Computed values

Formula; Symmetry; Case; Method; Remark; Result; measured
ZnAg2IrSc4; R-3m, rhombohedral; at 12 GPa; OFR2; -; density of states within about 0.2 eV of the Fermi level 0.641 states/eV per atom; -
NbFeSr2O6; C2/m, monoclinic; -; SevenNet-0 (machine-learned potential); not the ground state; lowest optical phonon at the zone centre (negative if imaginary) 27.47 cm⁻¹; -
C4N5S3; P-1, triclinic; -; r2SCAN+D3(BJ); -; "lattice constant a 4.154 Å; lattice constant b 8.401 Å; lattice constant c 9.912 Å; density 2.193 g/cm³; mean distance to the nearest neighbour 1.427 Å"; a = 4.446, b = 8.407, c = 9.671 Å (single crystal, 293 K, single-crystal X-ray diffraction, on the paper's own axes)
ZrNbV2N4; P4/mmm; -; r²SCAN; -; "lattice constant a 3.100 Å; lattice constant c 8.747 Å; density 6.756 g/cm³; mean distance to the nearest neighbour 2.156 Å"; -
YC; P6_3/mmc, hexagonal; -; SevenNet-l3i5 (machine-learned potential); -; volume 16.8 Å³ per atom; -
Al3NiW2; R-3m, rhombohedral; -; SevenNet-0 (machine-learned potential); -; formation energy -0.25 eV per atom; -
VN; I4_1md, tetragonal; -; GAM; -; volume 8.6 Å³ per atom; VN (Fm-3m): volume 8.77 Å³/atom (diffraction)
RaSnH6; R-3; -; HSE; -; "density 5.374 g/cm³; mean distance to the nearest neighbour 1.976 Å; lattice constant a 7.254 Å; lattice constant c 7.134 Å; mean distance from the H site to its first shell of neighbours 1.859 Å"; -
Co2IrNi; P4/mmm; -; HSE; doubtful: it includes the strain energy of another functional's geometry; formation energy -0.14 eV per atom; -
C12H12N2Po2; P-1; -; r2SCAN+D3(BJ); doubtful: the cell isn't fully relaxed; computed band gap 1.08 eV; -
Pt3Fe3Mn2; R3m, rhombohedral; at 6 GPa; GGA-PBEsol; -; change in volume -2.883 %; -
CdHgBeS3; Imm2, orthorhombic; on the lattice of BeHgZnS3; HSE; -; "onset of strong absorption (10 per μm) 3.463 eV; reflectance at 589 nm 20.25 %; refractive index at 589 nm 2.636; extinction coefficient at 589 nm 0.004; refractive index at 193 nm 2.786; extinction coefficient at 193 nm 1.415"; -
Ga2InTeSe2; P3m1, trigonal; -; PET-OMAD-S+D3(BJ) (machine-learned potential); -; bulk modulus 36 GPa; -
K2PbCd2Te4; C2/m; -; HSE; -; computed band gap 1.78 eV; -
ThPb; I41/amd; -; r2SCAN+SOC; -; "density of states within about 0.2 eV of the Fermi level 0.886 states/eV per atom; mean Fermi velocity 3.614 10⁵ m/s; energy relative to the P4/mmm structure 49.46 meV/atom"; -
RuMnCl6; C2/m, monoclinic; -; DFT-LDA; doubtful: it includes the strain energy of another functional's geometry; formation energy -0.91 eV per atom; -
Ti3PbO7; P2_1/m, monoclinic; -; B1WC; -; computed smallest direct gap 3.605 eV; -
Sn2Fe; Fddd, orthorhombic; -; GGA-PBEsol; -; lowest optical phonon at the zone centre (negative if imaginary) 58.75 cm⁻¹; -
PuCs2O2Br4; C2/m, monoclinic; -; SevenNet-0 (machine-learned potential); without LO-TO splitting; highest zone-center phonon frequency 960 cm⁻¹; -
Ni3Hf5; P4/mmm, tetragonal; -; GGA-PBEsol; -; density of states within about 0.2 eV of the Fermi level 0.887 states/eV per atom; -
Al2Pt4MnNb; P4/mmm, tetragonal; -; HSE; "not the ground state; doubtful: it includes the strain energy of another functional's geometry"; formation energy -0.86 eV per atom; -
ScOCl; Pmmn; -; vdW-DF-cx; -; computed band gap 4.23 eV; -
Al7Ir2Ca; I4/mmm, tetragonal; -; r2SCAN+rVV10+SOC; -; density of states within about 0.2 eV of the Fermi level 0.435 states/eV per atom; -
Ga4Pt5Mn; P4/mmm, tetragonal; -; MACE-MPA-0 (machine-learned potential); -; volume 15.2 Å³ per atom; -